Simulation summary

cubic calcium metasilicate perovskite (Pm-3m), Ca-site Co (Co_{Ca}), 25% Co substitution
functional: r²SCAN
net spin magnetic moment per cell: 3 μ_B

sodium lanthanum chloride (Na3LaCl6) (R-3), neutral Na self-interstitial (Na_{i}), 30-atom simulation cell, with respect to the elemental phases
functional: PBEsol
defect formation energy: 0.5 eV

yttrium manganese tin oxide (Y2MnSnO6) (R3), neutral H at an interstitial site (H_{i}), 40-atom simulation cell
functional: optB88-vdW
remark: doubtful
computed maximum bandgap in the neighbourhood of the Fermi energy: 0.250 eV

intermetallic FePtCu2(110) (P4mm), slab thickness = 3.8 Å
functional: r²SCAN
computed band gap: 0.0 eV

YNiP (P63/mmc), neutral P-on-Ni antisite, 36-atom cell, from the pure elements
functional: HSE06
remark: doubtful: it includes the strain energy of another functional's geometry
defect formation energy: 1.5 eV

TiNbC2 (P4/mmm), (110) surface, 8.8 Å film
functional: PBEsol
density of states within about 0.2 eV of the Fermi energy: 0.248 states/eV per atom

lead cadmium tin sulfide (Pb2CdSn2S5) (C2/m), neutral Sn-on-Pb antisite defect (Sn_{Pb}), 30-atom simulation cell, with respect to the elemental phases
functional: PET-OMAD-S (machine-learned potential)
defect formation energy: 0.2 eV

InAl5N5P (Cm), neutral Li at an interstitial site (Li_{i}), 36-atom simulation cell, with respect to the elemental phases
functional: r²SCAN
defect formation energy: 1.5 eV

ordered PtS0.75Se1.25, Se-site N (N_{Se}) (site 4 of 5) in a sheet, 10% N substitution
functional: r²SCAN
computed maximum bandgap in the neighbourhood of the Fermi energy: 0.933 eV
computed energy separation between the highest filled and lowest empty states: 0.000 eV

CaZn2Al2 (P4/nmm), (110) surface, 6.2 Å film
functional: OFR2
remark: doubtful: it includes the strain energy of another functional's geometry
surface energy σ: 1.1 J/m2

Mo3VS6Se2 (P-6m2)
functional: LDA
remark: doubtful: the moment doesn't fit the electron count, so bands are partly filled on this k-mesh
maximum site-projected spin moment: 0.551 μ_B

germanium selenide (R-3m), ultrathin sheet, 2-layer
functional: MVS
valence band maximum below the vacuum level: 4.5 eV
lab value: GeSe (orthorhombic (GeS-type, Pnma)): ionisation energy = 5.47 eV (photoemission)

Ni2SeTe2(001) (P-1), slab thickness = 14.9 Å
functional: SevenNet-0 (machine-learned potential)
surface energy σ: 0.1 J/m2

TaGa2Al (I4/mmm)
functional: HSE06
computed band gap: 0.0 eV

dicobalt carbide (Pnnm)
functional: r²SCAN+rVV10
density of states within about 0.4 eV of the Fermi energy: 0.976 states/eV per atom

scandium zirconium aluminum silicide (Sc2ZrAlSi) (P4/mmm)
functional: LDA
computed band gap: 0.0 eV